| crystal | symmetry | case | method | remark | volume [Å^3/atom] | measured |
|---|---|---|---|---|---|---|
| InGeTe2 | R-3m | +0.5% uniaxial strain parallel to [1-100] | DFT (r2SCAN) | - | 28.4 | - |
| In4AlPSb4 | R3m | - | DFT (PBEsol) | - | 31.6 | - |
| MgV2O6 | C2/m | -1.2% uniaxial strain parallel to [100] | DFT (PBEsol) | doubtful: a label or description may not fit the structure that was computed | 13.0 | unstrained MgV2O6 (C2/m): volume 11.28 Å³/atom (diffraction) |
| B1 CaTe | - | - | MS2 | - | 32.3 | volume 31.93 Å³/atom (diffraction) |
| epsilon-Au3In | - | P = 9 GPa | hybrid DFT (HSE06) | - | 17.3 | Au3In (Pmmn) at ambient pressure: volume 17.98 Å³/atom (diffraction) |
| YPd | Cmcm | - | SevenNet-l3i5 (machine-learned potential) | - | 22.7 | - |
| rock-salt BaO | Fm-3m | - | rigid-ion Morse (force field) | - | 20.8 | - |
| BiSbSiO5 | Cm | - | DFT (r2SCAN) | - | 13.8 | - |
| Mg3La | Fm-3m | - | DFT-LDA | - | 24.7 | volume 26.16 Å³/atom (diffraction) |
| Sr2GeO4 | P21/m | - | rigid-ion Morse (force field) | - | 16.8 | - |
| TaIrSi | F-43m | -1.5% uniaxial strain parallel to [111] | DFT (PBEsol) | - | 17.0 | unstrained TaIrSi (Pnma): volume 14.64 Å³/atom (diffraction) |
| Mo4Ir3Pt | Cmm2 | - | DFT (r2SCAN) | - | 14.8 | - |
| SrAuPtSi2 | I-4m2 | - | HSE12s+SOC | - | 19.0 | - |
| WTi2Al | P42/mmc | - | EAM (force field) | - | 17.7 | - |
| CTiV | P-3m1 | 2/2 SL | TM | - | 11.8 | - |
| Al3B2P3As2 | R3m | +0.75% biaxial strain in the (0001) plane | MACE-MPA-0 (machine-learned potential) | - | 18.2 | - |
| wurtzite BeO | P63mc | P = 4 GPa | PBEsol+D3 | - | 6.8 | BeO (P63mc) at ambient pressure: volume 6.90 Å³/atom (diffraction) |
| Y3ScPt4 | P4/mmm | - | hybrid DFT (HSE06) | - | 20.3 | - |
| BaSrAsBr | R3m | - | vdW-DF | - | 38.2 | - |
| TeSe2 | C2 | - | r²SCAN+D3(BJ) | - | 28.9 | - |
| CaZn2Bi2 | C2/m | - | HSE12s | - | 27.9 | - |
| V2CN | Amm2 | - | PET-OMat-S (machine-learned potential) | - | 9.6 | - |
| Mg2Pb3S3Se2 | R-3m | - | BLYP | - | 26.2 | - |
| Y2Fe4SnSi3 | Amm2 | - | PET-OMat-S (machine-learned potential) | - | 16.2 | - |